{"compound": "monoclinic Co2AgCu2Al5", "space_group": "No. 8", "system": "neutral native Cu interstitial, 30-atom supercell, referenced to the pure elements", "method": "DFT (r2SCAN)", "defect formation enthalpy ΔHf [eV]": -0.1}
{"compound": "TiRu2Ni3Al4", "system": "(110)-oriented slab, ~8 Å thick, outermost Al replaced by Si", "method": "hybrid DFT (HSE06)", "near-Fermi-level density of states (DOS, window half-width ≈ 0.2 eV) [states/eV per atom]": 0.410}
{"compound": "cubic manganese fluorotitanate", "space_group": "No. 225", "system": "(0 0 1) surface plane, slab thickness = 11.9 Å", "method": "r2SCAN+rVV10", "magnetic moment per atom [μB/atom]": 0.6}
{"compound": "Sc2GaAl2N5", "space_group": "R-3m", "method": "r2SCAN+D3(BJ)", "mean electronic dielectric constant ε∞": 6.991, "isotropically averaged refractive index n(λ → ∞)": 2.644}
{"compound": "Sn5S8Se2", "space_group": "P-3m1", "method": "B1WC", "calculated largest gap near EF [eV]": 1.689, "calculated HOMO-LUMO energy gap ΔEHL [eV]": 1.689, "experiment": "SnS1.6Se0.4 (alloy, P-3m1): optical gap 1.9 eV (300 K, piezoreflectance)"}
{"compound": "AlB2N3", "system": "O-on-N substitution in a sheet, 16.7% O doping", "method": "HISS", "calculated largest gap near EF [eV]": 2.450, "calculated HOMO-LUMO energy gap ΔEHL [eV]": 2.190, "net spin magnetic moment per cell [μB]": 1, "maximum site-projected spin moment [μB]": 0.117}
{"compound": "monoclinic In3Se2S2", "space_group": "No. 12", "system": "(1 1 0) surface plane, slab thickness = 3.7 Å", "method": "BEEF-vdW", "near-Fermi-level density of states (DOS, window half-width ≈ 0.2 eV) [states/eV per atom]": 0.673}
{"compound": "Pb5Sn3SSe7", "space_group": "Pm", "system": "neutral Sn interstitial, 32-atom cell, from the pure elements", "method": "PET-MAD-S 1.6 (machine-learned potential)", "defect formation enthalpy ΔHf [eV]": 2.0}
{"compound": "tetragonal TbAu2Si2", "space_group": "No. 139", "system": "(1 0 0) surface plane, slab thickness = 6.4 Å", "method": "DFT (PBEsol)", "magnetic moment per atom [μB/atom]": 1.2}
{"compound": "BaOsO3", "space_group": "Pm-3m", "system": "neutral Os vacancy, 35-atom cell, from the pure elements", "method": "DFT (LDA)", "remark": "doubtful", "defect formation enthalpy ΔHf [eV]": -1.6}
{"compound": "germanium-III", "system": "substitutional Co (site 1 of 2), on 1 of 48 sublattice sites", "method": "r2SCAN+rVV10", "ΔE_sub [eV]": 2.3}
{"compound": "tetragonal Y5NiAu4", "space_group": "No. 123", "system": "(1 1 0) surface plane, slab thickness = 7.5 Å", "method": "hybrid DFT (HSE06)", "calculated E_gap [eV]": 0.0}